{"compound": "CdMg2O4Zn", "space_group": "P-4m2", "system": "P = 6 GPa", "method": "PBEsol", "cell volume per atom [Å³/atom]": 12.3}
{"compound": "ScZr2Ga6", "space_group": "P6/mmm", "method": "PET-OMat-S (machine-learned potential)", "remark": "doubtful: it relaxed to a cell whose proportions differ from the given one's by over 8%; without LO-TO splitting", "highest phonon wavenumber at q = 0 (without LO–TO splitting) [cm-1]": 274}
{"compound": "orthorhombic Br3CsPb", "method": "HISS", "remark": "without LO-TO splitting", "highest phonon wavenumber at q = 0 (without LO–TO splitting) [cm-1]": 151}
{"compound": "CdGa4Sb4Te", "space_group": "R3m", "method": "PET-OMat-S+D3(BJ) (machine-learned potential)", "cell volume per atom [Å³/atom]": 29.9}
{"compound": "Cd6Se7Zn", "space_group": "R3m", "system": "in the unit cell of Cd6ZnS7", "method": "HSE06", "computed direct band gap [eV]": 1.822}
{"compound": "In3AlSb3As", "space_group": "Cm", "system": "-0.5% uniaxial strain along [100]", "method": "r2SCAN", "a-axis length [Å]": 8.916, "unit-cell parameter b [Å]": 8.981, "c [Å]": 7.737, "calculated density [g cm⁻³]": 5.306, "average nearest-neighbor distance ⟨dNN⟩ [Å]": 2.627, "minimum first-shell distance around As [Å]": 2.483}
{"compound": "B2S4Sr", "space_group": "Cccm", "method": "mBJ", "effective mass of electrons [m_0]": 0.68}
{"compound": "B2GaP3", "space_group": "P3m1", "system": "P = 8 GPa", "method": "B3PW91", "computed direct band gap [eV]": 2.607}
{"compound": "Cs2Ta2TeSSe4", "space_group": "P1", "method": "rev-vdW-DF2", "computed energy gap [eV]": 0.00}
{"compound": "Lu2O7Si2", "space_group": "C2/m", "method": "MACE-MPA-0 (machine-learned potential)", "cell volume per atom [Å³/atom]": 12.7, "experiment": "volume = 12.51 Å³/atom (293 K, diffraction)"}
{"compound": "FO3TeTl", "space_group": "P21/m", "method": "r²SCAN+D3(BJ)", "formation energy [eV atom⁻¹]": -1.19}
{"compound": "Cu2SnTe3", "space_group": "Imm2", "system": "P = 6 GPa", "method": "PBEsol", "remark": "without LO-TO splitting", "highest phonon wavenumber at q = 0 (without LO–TO splitting) [cm-1]": 228}
{"compound": "Ba4Cu", "space_group": "Pm-3m", "method": "SG4", "remark": "without LO-TO splitting", "highest phonon wavenumber at q = 0 (without LO–TO splitting) [cm-1]": 115}
{"compound": "InNaS2", "space_group": "I-42d", "method": "r2SCAN", "cell volume per atom [Å³/atom]": 26.5, "experiment": "InNaS2 (R-3m): volume = 20.76 Å³/atom (diffraction)"}
{"compound": "PtV", "space_group": "P4/mmm", "system": "+1.5% (100) biaxial strain", "method": "vdW-DF2", "cell volume per atom [Å³/atom]": 15.8, "experiment": "unstrained PtV (P4/mmm): volume = 14.08 Å³/atom (diffraction)"}
{"compound": "ScSiTe3", "space_group": "P-31m", "method": "r²SCAN+D3(BJ)", "a-axis length [Å]": 7.013, "c [Å]": 7.157, "calculated density [g cm⁻³]": 4.966, "average nearest-neighbor distance ⟨dNN⟩ [Å]": 2.554}
{"compound": "Zr2CuAs4", "space_group": "P-4m2", "system": "+1.5% biaxial strain in the (001) plane", "method": "PBEsol", "cell volume per atom [Å³/atom]": 18.1}
{"compound": "PdNi2Ge4", "space_group": "R-3m", "system": "+3% biaxial strain in the (0001) plane", "method": "vdW-DF-C09", "DOS within ~0.2 eV of EF [states/eV per atom]": 0.363}
{"compound": "Li3O4Ta", "space_group": "C2/m", "system": "-1% (001) biaxial strain", "method": "PBEsol", "remark": "without LO-TO splitting", "highest phonon wavenumber at q = 0 (without LO–TO splitting) [cm-1]": 743}
{"compound": "CHfN3Ta3", "space_group": "Pm-3m", "method": "HSE03", "ν_VRH": 0.286, "isotropic aggregate VP [km s⁻¹]": 6.174, "transverse sound velocity vt of the polycrystalline aggregate [km s⁻¹]": 3.379, "Debye temperature derived from elastic moduli [K]": 506.1}
{"compound": "TiPd2Cu", "space_group": "I4/mmm", "system": "on the lattice of HfPd2Cu", "method": "r2SCAN", "remark": "doubtful", "c-axis Drude plasma frequency [eV]": 4.438}
{"compound": "BaCa4O5", "space_group": "C2/m", "method": "vdW-DF-cx", "reciprocal of the direction-averaged inverse hole effective mass [m_0]": 0.994}
{"compound": "I2Sr2Te", "space_group": "R-3m", "method": "rVV10", "formation energy [eV atom⁻¹]": -1.94}
{"compound": "AuCaSbSr", "space_group": "F-43m", "method": "evGW0@r²SCAN", "computed direct band gap [eV]": 0.815}
{"compound": "Ca2CuZn3", "space_group": "R-3m", "method": "r²SCAN+SOC", "cell volume per atom [Å³/atom]": 18.9}
{"compound": "Ca3MgO", "space_group": "Pm-3m", "system": "in the unit cell of Ba3MgO", "method": "LDA", "DOS within ~0.2 eV of EF [states/eV per atom]": 0.614}
{"compound": "In3PdSr2", "space_group": "Cm", "method": "PET-OMat-S (machine-learned potential)", "lowest Γ-point phonon frequency excluding acoustic modes (imaginary reported as negative) [cm-1]": 57.96}
{"compound": "GaLi2Te4Tl", "space_group": "I-4", "method": "SCAN+rVV10", "remark": "doubtful", "effective mass of electrons [m_0]": 0.45}
{"compound": "CaGeN", "space_group": "P4/nmm", "system": "under uniaxial strain of +3% in the [001] direction, other dimensions fixed", "method": "HISS", "DOS within ~0.2 eV of EF [states/eV per atom]": 0.140, "elastic strain energy [meV/atom]": 11.83, "σ_uniaxial (tensile > 0) [GPa]": 7.608}
{"compound": "NbVB8", "space_group": "C2/m", "system": "at 12 GPa", "method": "HSE06", "lowest Γ-point phonon frequency excluding acoustic modes (imaginary reported as negative) [cm-1]": 247.5}
{"compound": "GaOY3", "space_group": "Pm-3m", "method": "HSE06", "ν_VRH": 0.260, "isotropic aggregate VP [km s⁻¹]": 5.263, "transverse sound velocity vt of the polycrystalline aggregate [km s⁻¹]": 2.999, "Debye temperature derived from elastic moduli [K]": 362.2}
{"compound": "MgPt2SrZr", "space_group": "I-4m2", "system": "in the unit cell of SrMgTiPt2", "method": "BEEF-vdW", "DOS within ~0.2 eV of EF [states/eV per atom]": 0.788}